[MS2] Ca2ZnNi2 (Immm), (100) biaxial strain, ε = +0.8%: density of states N(E) averaged over approximately EF ± 0.2 eV = 0.497 states/eV per atom
[r²SCAN] Zr2PtNiGe2 (P-4m2): D_calc = 8.849 g/cm^3, mean nearest-neighbour distance = 2.574 angstrom, unit cell dimension a = 4.241 angstrom, c = 6.068 angstrom, mean distance between the zirconium site and the 10 closest atoms = 2.850 angstrom
[HSE06+D3(BJ)] CuC2N2Se2 (P-1), in the CuC2N2S2 lattice: magnetization M = 0.14 μB per atom
[GGA-PBEsol] Ta5Ni (C2/m): elastic-constant Debye temperature TD = 260.6 K
[MVS] AuCd-type MoIr, -3% [001] uniaxial strain, lateral dimensions fixed: density of states N(E) averaged over approximately EF ± 0.2 eV = 0.616 states/eV per atom, Fermi-surface average of vF = 6.372 10⁵ m/s
[B3LYP] SrNa6F8 (R-3), in the SrAg6F8 lattice: calculated Eg^dir = 7.564 eV
[GGA-PBEsol] YScAl2N4 (P2/m), under biaxial strain of +3.6% in the (001) plane, other dimensions fixed: energy difference ΔE with respect to the unstrained lattice = 42.45 meV per atom, direction-averaged in-plane stress σip (positive for tension) = 16.83 GPa
[GGA-PBEsol] strontium titanium trioxide (P21/m): min. optical phonon freq. at Γ (imag. as negative) = 60.90 1/cm, mean clamped-ion dielectric constant = 3.594, zero-frequency electronic refractive index (directional average) = 1.896; vs observed: SrTiO3 (cubic perovskite, Pm-3m): electronic permittivity 5.1 (single crystal, ellipsometry); SrTiO3 (cubic, Pm-3m): refractive index 2.41 (mean index)
[HISS] Hf2TiFe6Sn3 (Immm): average volume per atom = 13.9 A^3/atom
[PET-OMat-S (machine-learned potential)] BeHgZn2S4 (I-42m): bulk elastic modulus = 69 GPa
[optB88-vdW] Rh5Pb3 (Cmmm): density of states N(E) averaged over approximately EF ± 0.2 eV = 0.632 states/eV per atom
[PET-MAD-S 1.6 (machine-learned potential)] MgAg2SiTe4 (I-4): bulk elastic modulus = 43 GPa
[r²SCAN] BaSr2Sc3Sn3H3 (R32): heat of formation = -0.62 eV per atom
[HSE] ZrMoZn4 (F-43m), -0.5% biaxial strain in the (111) plane: min. optical phonon freq. at Γ (imag. as negative) = 95.35 1/cm
[r²SCAN] Ca3GeO (Imma), +2.25% biaxial strain in the (001) plane: calculated Eg^dir = 0.358 eV; vs observed: unstrained Ca3GeO (Imma): band gap 0.8 eV (powder, diffuse reflectance)
[PBEsol+D3(BJ)] Li6PN (P-6m2), (1+1) SL: average volume per atom = 11.0 A^3/atom